Calculated properties

Q: What does hybrid DFT (HSE06) give for CaZnTa2N2O4 [I-42m]?
A: The computed band gap is 2.22 eV.

Task: estimate the HISS result for rhombohedral Ti3N4 [No. 166].
Answer: computed band gap 0.97 eV
Measurements on Ti3N4 (phase not stated) find an optical gap of 0.93 eV.

Q: What does hybrid DFT (HSE06) give for tetragonal PdK2Cl4 [No. 123]?
A: The computed band gap is 3.19 eV.
Experimentally, PdK2Cl4 (P4/mmm) has an optical gap of 1.83 eV (single crystal, 8 K, optical absorption).

Q: What does hybrid DFT (HSE06) give for monoclinic ordered Hg0.25Zn0.75S [No. 8]?
A: The computed band gap is 2.24 eV.

Task: estimate the evGW@r²SCAN result for orthorhombic B3NP2 [No. 44] (ε_[001] = +3.6%, uniaxial).
Answer: computed band gap 1.81 eV

Q: What does SCAN0 give for tetragonal MgBaO2 [No. 129] (at 16 GPa)?
A: The computed band gap is 5.28 eV.

Task: estimate the HSE06+D3(BJ) result for hexagonal SnNaAs [No. 186].
Answer: computed band gap 0.62 eV
When it is measured, the band gap is 0.65 eV (powder, diffuse reflectance).

Q: What does HLE17 give for orthorhombic TiHfSi2O8 [No. 21] (ε_[010] = -0.75%, uniaxial)?
A: The computed band gap is 2.23 eV.

Task: estimate the DFT (PBEsol) result for rhombohedral PbZrCaSrO6 [No. 146].
Answer: computed band gap 2.47 eV

Task: estimate the TPSS result for tetragonal NbTl2KSe4 [No. 121].
Answer: computed band gap 1.98 eV

Task: estimate the r²SCAN+SOC result for TaVSn [Imma] (on the lattice of TaVGa).
Answer: computed band gap 0.00 eV

Task: estimate the HISS result for monoclinic AlIn4P3N2 [No. 8].
Answer: computed band gap 0.71 eV

Task: estimate the DFT-LDA result for cubic Ba3SiO5 [No. 215].
Answer: computed band gap 2.80 eV

Q: What does DFT-LDA give for monoclinic Ge4Sn2S4TeSe [No. 8] (-1.5% (001) biaxial strain, out-of-plane dimension fixed)?
A: The computed band gap is 0.00 eV.

Task: estimate the hybrid DFT (HSE06) result for MgNb2Rh3 [P4/mmm].
Answer: computed band gap 0.00 eV

Q: What does DFT (PBEsol) give for cubic perovskite MoBaO3 (ε_biax = +2.4% in the (001) plane)?
A: The computed band gap is 0.00 eV.

Q: What does hybrid DFT (HSE06) give for CaYCu4 [F-43m]?
A: The computed band gap is 0.00 eV.

Q: What does mTASK give for trigonal ordered Mg0.5Zn0.5O [No. 156] (ε_[0001] = +3%, uniaxial)?
A: The computed band gap is 3.48 eV.
Measurements on Mg0.5Zn0.5O (alloy) find a band gap of 4.5 eV (film).

Task: estimate the hybrid DFT (HSE06) result for monoclinic Cd2PbSnSeTe3 [No. 6].
Answer: computed band gap 1.15 eV

Q: What does HSE12s+SOC give for Ge3S2Se3Te [P3m1]?
A: The computed band gap is 0.00 eV.

Task: estimate the MS2 result for orthorhombic InBr [No. 63] (lattice fixed to that of InI).
Answer: computed band gap 1.84 eV
In the lab, unstrained InBr (Cmcm) shows a band gap of 2.13 eV (single crystal, 2 K, wavelength-modulated absorption).

Q: What does WC give for tetragonal GaTa4Si [No. 97]?
A: The computed band gap is 0.00 eV.

Q: What does DD-RSH-CAM give for hexagonal MoN2 [No. 187] (at 8 GPa)?
A: The computed band gap is 1.24 eV.

Q: What does DD-RSH-CAM give for orthorhombic Au2SiTe3 [No. 36]?
A: The computed band gap is 1.77 eV.